Crystal & Symmetry & Case & Theory & Remark & Result & observed \\
\hline
ordered HfSi0.5Ge0.5O4 & Cm, #8 & - & MACE-MPA-0+D3(BJ) (machine-learned potential) & - & formation energy -2.82 eV per atom & - \\
LiCl & P63mc & (11-20) surface, 13.7 Å film & PBE & - & surface energy 0.20 J/m² & - \\
ordered Sc0.5Ga0.5N & Imma, #74 & - & r²SCAN & - & lattice constant a 6.237 Å; lattice constant b 8.729 Å; lattice constant c 6.184 Å & - \\
ordered In0.5Ga0.5Se0.5Te0.5 & Cm, #8 & - & PBE+D3(BJ) & - & hole mass (harmonic mean over directions) 0.151 m_e; shear modulus (Hill average) 12.38 GPa; Young's modulus (Hill average) 31.77 GPa; Poisson's ratio (Hill average) 0.283 & - \\
zirconium disulfide & - & 2D sheet & PBEsol & - & ionization energy 6.37 eV & - \\
(11-20)-oriented ferroelectric lithium tantalate surface & - & 5.2-Å-thick slab & SevenNet-l3i5 (machine-learned potential) & - & surface energy 0.92 J/m² & - \\
antiperovskite Ti3InC & Pm-3m & Ta substituting for Ti, 16.7% Ta & PBE & - & density of states within about 0.4 eV of the Fermi level 0.752 states/eV per atom & - \\
Ta-Ni compound TaNi3 & Pmmn, #59 & (001) surface plane, 9.1-Å-thick slab & PBE & - & work function 4.38 eV & - \\
cadmium tin arsenide & R-3m, #166 & - & PET-OMAD-S (machine-learned potential) & - & volume 22.3 Å³ per atom & - \\
WSSe & R3m & sheet, 4 layers & r²SCAN & doubtful & electron affinity 3.32 eV & - \\
Ti3Se4Te2 & P-3m1 & Sb substituting for Te, 1 in 8 & optB88-vdW & doubtful: it includes the strain energy of another functional's geometry & substitution energy 1.09 eV & - \\
Pb3S2Se & P-1, #2 & P atom occupying a S lattice site (site 3 of 3), 1 of 12 replaced & SevenNet-0 (machine-learned potential) & - & substitution energy 1.36 eV & - \\
white tin (tin) & - & (100) surface plane, 17.5-Å-thick slab & optB86b-vdW & - & calculated band gap 0.00 eV & bulk Sn (I41/amd): band gap 0 eV (a metal, no gap) \\
(100)-oriented orthorhombic palladium monosilicide surface & - & 11.1-Å-thick slab & MACE-MPA-0 (machine-learned potential) & - & surface energy 1.49 J/m² & - \\
Au-Ag-In compound AuAg9In2 & Cmmm, #65 & - & r²SCAN & - & density of states within about 0.4 eV of the Fermi level 0.277 states/eV per atom & - \\
ordered Hf0.25Zr0.25Ti0.5O2 & Pm, #6 & neutral Zr on the Ti site (site 1 of 2), pure-element reservoirs, 24-atom supercell & PBE & - & formation energy -0.69 eV & - \\
rhombohedral boron nitride & - & 2D sheet, layer count 3 & rev-vdW-DF2 & doubtful & electron affinity 1.57 eV & BN (cubic, F-43m): electron affinity -0.3 eV \\
Cd2AsPSe6 & - & neutral Se on the Cd site (site 2 of 2) in a sheet, simulation box of 30 atoms & LDA & doubtful & ionization energy 5.58 eV & - \\
(100)-oriented perovskite yttrium chromite surface & - & 11.0-Å-thick slab & PBEsol & not the ground state & largest spin moment on one atom 2.213 μB & - \\
Ti-Ta-Co compound TiTa2Co9 & P3m1, #156 & Ru atom occupying a Co lattice site (site 1 of 5), 11.1% Ru-doped & PBE & - & density of states within about 0.4 eV of the Fermi level 1.273 states/eV per atom; spin polarisation near the Fermi level -10.89 %; net spin moment of the cell 1.286 μB; largest spin moment on one atom 1.439 μB & - \\
aluminum nitride & - & slab model of the (001) surface, about 8 Å thick, with indium in place of the outermost aluminum & HSE06@PBE & - & calculated smallest direct gap 2.615 eV & - \\
(10-10)-oriented cesium dichloroiodide surface & R-3m, #166 & 5.4-Å-thick slab & r²SCAN & - & electron affinity 3.68 eV & - \\
scandium aluminum nitride (Sc5AlN6) & C2/m, #12 & (100) surface plane, 6.7-Å-thick slab & PW91 & - & ionization energy 3.31 eV & - \\
Mg6Te5Se & P31m & - & MACE-MPA-0 (machine-learned potential) & - & shear modulus (Hill average) 13.04 GPa; Young's modulus (Hill average) 34.91 GPa; highest zone-centre vibration of the computed cell 256.5 cm⁻¹; energy of mixing from MgTe and MgSe in the P63mc structure 4.527 meV/atom; Poisson's ratio (Hill average) 0.338; longitudinal speed of sound in a polycrystal 3.848 km/s & - \\